DFT (r2SCAN) run on ReO2 (P42/mnm) finished: atomic volume = 11 Å^3/atom; vs measured: ReO2 (Pbcn): volume = 10.41 Å³/atom (diffraction)
DFT (r2SCAN) run on ThGeTe (I4/mmm) finished: atomic volume = 27 Å^3/atom